When the (100) surface of Zn2CdO3 (space group Cmc21) (5.1 Å film) is calculated with BLYP+D3(BJ) (remark: doubtful: it includes the strain energy of another functional's geometry), the E_surf is 1.51 J m-2.

When a neutral Mo-on-W antisite in a sheet of WMo2S6 (36-atom cell, from the pure elements) is calculated with PBEsol, the formation energy is -0.16 eV.

When a neutral Au-on-Ag antisite in AuAg (space group P-6m2) (36-atom cell) is calculated with PBEsol (remark: doubtful), the electronic density of states near the Fermi level (within about 0.4 eV) is 0.311 states/eV per atom.

We ran LDA on a sheet of Mo2S3Se (space group P21/m) (3 layers) (remark: doubtful) and found that its electron affinity is 4.34 eV.

We ran PBE0@PBE on the (100) surface of beta-Ga2O3 (space group C2/m) (17.9 Å film) and found that its electron affinity is 4.04 eV. In experiments on the (100) surface of Ga2O3 (C2/m), the electron affinity is 4 eV (single crystal, (100) face, photoemission spectroscopy).

We ran PBE on a neutral Ta vacancy defect (12-fold site) in Ta3B2 (space group #127) (30-atom cell, B-rich) and found that its formation energy is 2.10 eV.

We ran PBEsol on a TiCd(100) slab (space group #129) (5.7 Å film) and found that its average nearest-neighbor distance is 2.745 Å, its slab thickness d between the centres of the outermost atoms is 4.265 Å and its minimum atomic pair distance r_min is 2.626 Å.

We ran PBE on the (110) surface of K2MgMnF6 (space group C2/m) (12.4 Å film) and found that its average nearest-neighbor distance is 2.132 Å, its slab thickness d between the centres of the outermost atoms is 12.15 Å and its minimum atomic pair distance r_min is 1.916 Å.

When Se substituting for P in NbAsP (space group C2/m) (1 in 12) is calculated with PBEsol, the cell parameter a is 9.160 Å, the lattice parameter b is 3.334 Å, the unit-cell edge length c is 7.594 Å, the mean distance between the dopant and the closest atom is 2.396 Å and the atomic volume change ΔΩ/Ω0 is 0.824 %.

When Y2Sc2Si3 (space group P-6m2) is calculated with r²SCAN, the bulk modulus B0 is 65 GPa.

We ran PBEsol on a sheet of Nb2S3Te (space group Pmn21) (2 layers) (remark: doubtful) and found that its WF is 5.82 eV.

When Cr substituting for V in V2CP MAX phase (space group P63/mmc) (6.25% Cr) is calculated with PBEsol, the electronic density of states near the Fermi level (within about 0.4 eV) is 0.499 states/eV per atom, the DOS spin polarization near EF is 2.76 %, the total magnetization of the cell is 0.533 μ_B and the largest on-site spin moment is 0.414 μ_B.

We ran PBEsol on CsCl-type FeAl and found that its V/N is 11.5 A^3/atom. In experiments on FeAl (Pm-3m), the volume is 12.32 Å³/atom (diffraction).

We ran PW91 on a Ge3SSeTe(010) slab (space group #8) (6.0 Å film) and found that its electron affinity is 4.41 eV.

When a sheet of orthorhombic PdS2 (3 layers) is calculated with LDA, the electron affinity is 4.89 eV.

When an α-NaFeO2(11-20) slab (9.2 Å film) is calculated with r²SCAN (remark: not the ground state; doubtful: it includes the strain energy of another functional's geometry), the E_surf is 1.25 J m-2.